Simulation summary

ordered Sc$_3$Mg$_{0.5}$Cd$_{0.5}$C (space group Fm$\bar{3}$m, no. 225) was studied in DFT (PBE) (remark: doubtful: it includes the strain energy of another functional's geometry), where its formation energy equals -0.41 eV per atom.
Within DFT (PBEsol), ordered Al$_{0.875}$Ga$_{0.125}$P$_{0.25}$As$_{0.75}$ (space group Imm2, no. 44) is found to have a formation energy of -0.44 eV per atom.
ordered ZnS$_{0.25}$Se$_{0.25}$Te$_{0.5}$ (space group Pmm2, no. 25) was studied in DFT (PBE), where its formation energy equals -0.57 eV per atom.
Zn$_2$HfO$_4$ (space group Fd$\bar{3}$m, no. 227) was studied in DFT (PBE) (remark: doubtful: it includes the strain energy of another functional's geometry), where its formation energy equals -2.13 eV per atom.
Within DFT (PBE), Sc$_2$InY$_3$Al$_6$N$_{12}$ (space group P31m, no. 157) is found to have a formation energy of -1.14 eV per atom.
Within DFT (PBE), ordered Na$_{0.5}$Li$_{0.5}$NbO$_3$ (space group R3, no. 146) is found to have a formation energy of -2.57 eV per atom.
Within PET-MAD-S 1.6+D3(BJ) (machine-learned potential), ordered In$_{0.4}$Al$_{0.6}$As (space group R3m, no. 160) is found to have a formation energy of -0.48 eV per atom.
Ba$_2$Si (space group Fm$\bar{3}$m, no. 225) was studied in PET-OMat-S (machine-learned potential), where its formation energy equals -0.27 eV per atom. Measurements on Ba2Si (Pnma) find a formation enthalpy of -107 kJ/mol (powder, Knudsen effusion vapour pressures).
hR3-CaSi$_2$ was studied in SevenNet-0 (machine-learned potential), where its formation energy equals -0.39 eV per atom. When CaSi2 (C12, R-3m) is measured, the formation enthalpy is -151 kJ/mol (298 K).
GaAl$_2$ (space group C2/c, no. 15) was studied in MS2 (remark: doubtful: it includes the strain energy of another functional's geometry), where its formation energy equals 0.01 eV per atom.
Within DFT (r2SCAN), MnCoFe5Ni (space group P4/mmm) (remark: doubtful: it includes the strain energy of another functional's geometry) is found to have a formation energy of -0.03 eV per atom.
CdTe was studied in DFT (r2SCAN) (remark: doubtful: it includes the strain energy of another functional's geometry), where its formation energy equals -0.56 eV per atom. Measurements on it find a formation enthalpy of -92.5 kJ/mol (single crystal, 298 K).